{"formula": "magnesium telluride", "sg": "R3m", "xc": "PBEsol+D3(BJ)", "computed Eg^dir [eV]": 2.595, "observed": "MgTe (F-43m): band gap = 3.5 eV (quoted in the Experimental column of Table 1)"}
{"formula": "RbNa2OCl", "sg": "P4/mbm", "xc": "hybrid DFT (HSE06)", "threshold energy for strong absorption (10 per micrometer) [eV]": 4.845, "reflectivity at 589 nm [%]": 5.962, "real part of the complex refractive index at 589 nm": 1.646, "imaginary refractive index (589 nm)": 0.000, "real part of the complex refractive index at 193 nm": 1.722, "imaginary refractive index (193 nm)": 0.332}
{"formula": "NiPt2Ta", "sg": "I-4m2", "xc": "EAM (force field)", "frequency of the lowest Γ-point optical mode (negative values denote imaginary frequencies) [cm⁻¹]": 97.32}
{"formula": "B2 AuMg", "sg": "Pm-3m", "case": "+2.25% biaxial strain in the (001) plane", "xc": "AM05", "computed E_gap [eV]": 0.00}
{"formula": "SnPbK2As2", "sg": "P3m1", "xc": "DFT (PBEsol)", "formation energy from the elements [eV atom⁻¹]": -0.35}
{"formula": "GaFeSi", "sg": "F-43m", "xc": "PBEsol+SOC", "density of states within about 0.2 eV of the Fermi energy [states/eV per atom]": 0.783}
{"formula": "SrAu2MgGe", "sg": "Imm2", "xc": "DFT (r2SCAN)", "density of states within about 0.2 eV of the Fermi energy [states/eV per atom]": 0.446, "ħω_p (directional average) [eV]": 5.131, "orientation-averaged ρλ product [10⁻¹⁶ Ω m²]": 13.88}
{"formula": "Ca4N4SeS", "sg": "C2", "xc": "DFT-LDA", "mean atomic volume [Å³/atom]": 16.8}